{"formula": "Sn2SeTe", "sg": "No. 26", "xc": "hybrid DFT (HSE06)", "computed VBM–CBM gap [eV]": 0.95}
{"formula": "TaPd5Al4", "sg": "No. 123", "xc": "hybrid DFT (HSE06)", "computed VBM–CBM gap [eV]": 0.00}
{"formula": "LaRhAsF", "sg": "No. 129", "case": "(101)-oriented surface, d_slab = 10.9 Å", "xc": "DFT (r2SCAN)", "computed VBM–CBM gap [eV]": 0.00}
{"formula": "Ni3Cu", "sg": "No. 12", "xc": "HISS", "computed VBM–CBM gap [eV]": 0.00}
{"formula": "WIr2Ga", "sg": "No. 123", "case": "(110)-oriented surface, d_slab = 10.0 Å", "xc": "MS-PBEl", "computed VBM–CBM gap [eV]": 0.00}
{"formula": "Hf2ZrS4Se2", "sg": "No. 5", "xc": "HSEsol", "computed VBM–CBM gap [eV]": 1.50}
{"formula": "Li2UN2", "sg": "P-3m1", "case": "(11-20) surface, 3.4 Å film", "xc": "HSEsol", "remark": "doubtful", "computed VBM–CBM gap [eV]": 0.27}
{"formula": "CaMg5As4", "sg": "P-3m1", "case": "(11-20) surface, 6.4 Å film", "xc": "PBEsol+D3(BJ)", "computed VBM–CBM gap [eV]": 0.55}
{"formula": "Ca4Cu3NiSi8", "sg": "C2/m", "xc": "hybrid DFT (HSE06)", "computed VBM–CBM gap [eV]": 0.00}
{"formula": "Sr3SiO", "sg": "No. 62", "case": "(001)-oriented surface, d_slab = 7.0 Å", "lab value": "Sr3SiO (Pnma): optical gap 0.84 eV (from a Tauc plot for a direct gap, at room temperature, by diffuse reflectance, on a pressed powder)", "xc": "DFT (r2SCAN)", "computed VBM–CBM gap [eV]": 0.34}
{"formula": "Pt7Ni2", "case": "(11-20)-oriented slab, t_film ≈ 7 Å, surface ∥ parent {211}_cubic, outermost Pt → Au", "xc": "HSEsol", "computed VBM–CBM gap [eV]": 0.00}
{"formula": "Na3LaCl6", "sg": "No. 148", "xc": "hybrid DFT (HSE06)", "computed VBM–CBM gap [eV]": 6.74}